LiV2O4 (Fd-3m) was studied in PBEsol (remark: doubtful), where its highest spin magnetic moment among all atomic sites equals 0.952 μ_B.

silver lithium tantalum oxide (AgLiTa<sub>2</sub>O<sub>6</sub>) (R3, rhombohedral) (on the lattice of NaLiTa2O6) was studied in optB88-vdW, where its average electron effective mass equals 0.87 mₑ.

barium cobalt indium oxide (Ba<sub>4</sub>Co<sub>2</sub>In<sub>2</sub>O<sub>9</sub>) (Fmmm, orthorhombic) was studied in r2SCAN, where its magnetic moment per atom equals 0.0 μ_B/atom.

Within PBE, ScN (F-43m) (on the lattice of GaN) is found to have an ε(0) of 12. Experiment gives ScN (Fm-3m) a static permittivity of 29.5 (film, spectroscopic ellipsometry).

Sn4SiGe3 (P3m1) was studied in SevenNet-l3i5 (machine-learned potential), where its average volume per atom equals 29 Å³/atom.

ordered MgS<sub>0.5</sub>Se<sub>0.5</sub> (P3m1, trigonal) was studied in PBEsol, where its Hill-averaged shear modulus G<sub>H</sub> equals 16.08 GPa, its E<sub>Hill</sub> equals 43.78 GPa, its C<sub>11</sub> equals 76.63 GPa, its C<sub>12</sub> equals 45.06 GPa and its C<sub>13</sub> equals 39.23 GPa.

Within r2SCAN, Ni<sub>2</sub>V<sub>3</sub>SbO<sub>8</sub> (C2, monoclinic) is found to have a highest spin magnetic moment among all atomic sites of 1.800 μ_B.

Within PBEsol, zirconium tungsten carbide (ZrWC) (P3m1, trigonal) (-2.25% biaxial strain in the (11-20) plane, other dimensions held) is found to have a density of states within about 0.2 eV of the Fermi energy of 0.586 states/eV per atom and a mean Fermi velocity ⟨v<sub>F</sub>⟩ of 2.286 10⁵ m/s.

Within r2SCAN, hafnium tantalum niobium oxide (HfTa<sub>2</sub>NbO<sub>8</sub>) (Imm2, orthorhombic) (-1% uniaxial strain along [010]) is found to have a unit cell dimension a of 6.798 Å, a unit-cell edge length b of 6.870 Å, a lattice constant c of 6.122 Å, a ρ of 8.843 g/cm^3, an average nearest-neighbor distance of 2.007 Å and a smallest first-neighbour distance of tantalum of 1.942 Å.

Within PET-OMat-S (machine-learned potential), yttrium scandium aluminum nitride (Y<sub>2</sub>Sc<sub>3</sub>AlN<sub>6</sub>) (P3m1, trigonal) (+1.5% biaxial strain in the (0001) plane) is found to have an E<sub>strained</sub> − E<sub>unstrained</sub> of 7.027 meV atom⁻¹ and a mean in-plane normal stress in the tension-positive convention of 6.080 GPa.

tantalum niobium nitride (Ta<sub>2</sub>NbN<sub>3</sub>) (P-6, hexagonal) was studied in PBE (remark: doubtful), where its density of states within about 0.2 eV of the Fermi energy equals 0.103 states/eV per atom.

Within PBEsol, double perovskite Ba<sub>2</sub>YNbO<sub>6</sub> is found to have an average volume per atom of 15 Å³/atom. In experiments on it, the volume is 14.99 Å³/atom (diffraction).

Within PBE, A7 Sb (-1.5% biaxial strain in the (0001) plane, other dimensions held) (remark: doubtful) is found to have a density of states within about 0.2 eV of the Fermi energy of 0.093 states/eV per atom.

Within TPSS, lanthanum vanadium chromium oxide (La<sub>2</sub>VCrO<sub>6</sub>) (P4/mmm, tetragonal) is found to have a magnetic moment per atom of 0.5 μ_B/atom.

Within LDA, In2TaNbO8 (I-4m2) is found to have an average electron effective mass of 0.67 mₑ.

Within r2SCAN, PdSb4 (Ccce) is found to have an average volume per atom of 25 Å³/atom.

AuCu<sub>3</sub>In<sub>4</sub> intermetallic (P2/m, monoclinic) was studied in PW91, where its density of states within about 0.2 eV of the Fermi energy equals 0.436 states/eV per atom.

Ag<sub>9</sub>In<sub>2</sub>Sn intermetallic (P-3m1, trigonal) was studied in r2SCAN, where its unit cell dimension a equals 5.959 Å, its lattice constant c equals 7.234 Å, its ρ equals 9.847 g/cm^3 and its average nearest-neighbor distance equals 2.955 Å.

Ti<sub>2</sub>W intermetallic (Cmmm, orthorhombic) was studied in PBEsol, where its density of states within about 0.2 eV of the Fermi energy equals 1.596 states/eV per atom.

Ag11CuSn4 (Amm2) (+1.6% biaxial strain in the (001) plane) was studied in PBE, where its average volume per atom equals 19 Å³/atom.

ordered W<sub>0.5</sub>Mo<sub>0.5</sub>S<sub>2</sub> (P-6m2, hexagonal) was studied in GLLB-SC, where its average electron effective mass equals 0.57 mₑ.

palladium cadmium antimonide (Pd<sub>3</sub>Cd<sub>3</sub>Sb<sub>2</sub>) (Pm, monoclinic) (+2% biaxial strain in the (010) plane) was studied in PET-OMat-S (machine-learned potential), where its average volume per atom equals 21 Å³/atom.

MgPb intermetallic (P4/mmm, tetragonal) (+3.6% biaxial strain in the (001) plane, other dimensions held) was studied in LDA (remark: doubtful; without LO-TO splitting), where its ω<sub>max</sub>(Γ) equals 152 cm⁻¹.

Within rev-vdW-DF2, FePS3 (C2/m) (+1.2% biaxial strain in the (001) plane) (remark: not the ground state) is found to have a highest spin magnetic moment among all atomic sites of 3.131 μ_B, an E<sub>strained</sub> − E<sub>unstrained</sub> of 2.379 meV atom⁻¹ and a mean in-plane normal stress in the tension-positive convention of 1.801 GPa. In experiments on unstrained FePS3 (monoclinic layered, C2/m), the ordered moment is 4.52 μB (single crystal, for Fe, 2 K, single-crystal neutron diffraction).

Within PBE, SiSeH<sub>2</sub> (P4/mmm, tetragonal) is found to have a density of states within about 0.2 eV of the Fermi energy of 0.338 states/eV per atom and a mean Fermi velocity ⟨v<sub>F</sub>⟩ of 6.481 10⁵ m/s.

Within PBE, beta-Ge<sub>3</sub>N<sub>4</sub> (P6<sub>3</sub>/m, hexagonal) (+2% biaxial strain in the (0001) plane) is found to have an E<sub>strained</sub> − E<sub>unstrained</sub> of 12.02 meV atom⁻¹ and a mean in-plane normal stress in the tension-positive convention of 7.371 GPa.

Tl2CdTiTe4 (I-42m) was studied in WC, where its hole conductivity effective mass (directional harmonic mean) equals 0.616 mₑ.

Pb2SSe (R-3m) (-0.75% biaxial strain in the (0001) plane) was studied in PBE, where its average volume per atom equals 28 Å³/atom.

nickel ruthenium silicide (NiRu<sub>3</sub>Si<sub>8</sub>) (Pm-3m, cubic) was studied in BLYP, where its density of states within about 0.4 eV of the Fermi energy equals 0.495 states/eV per atom.

Within CHGNet 0.3.0 (machine-learned potential), ordered Sn<sub>0.5</sub>Si<sub>0.5</sub>O<sub>2</sub> (Cmmm, orthorhombic) (-0.8% uniaxial strain along [100]) is found to have an E<sub>strained</sub> − E<sub>unstrained</sub> of 0.733 meV atom⁻¹ and a σ<sub>uniaxial</sub> (tensile > 0) of -2.927 GPa.

Within AM05, rutile TiO<sub>2</sub> (+3.6% shear strain between [110] and [001]) (remark: doubtful) is found to have an average electron effective mass of 0.81 mₑ. Experimentally, unstrained TiO2 (anatase, I41/amd) has an electron mass of 1 m_e (approximate).

Within PET-OMat-S (machine-learned potential), Cu2NiSn (Cmcm) (-0.5% biaxial strain in the (001) plane) is found to have an average volume per atom of 14 Å³/atom. When unstrained Cu2NiSn (Fm-3m) is measured, the volume is 13.26 Å³/atom (diffraction).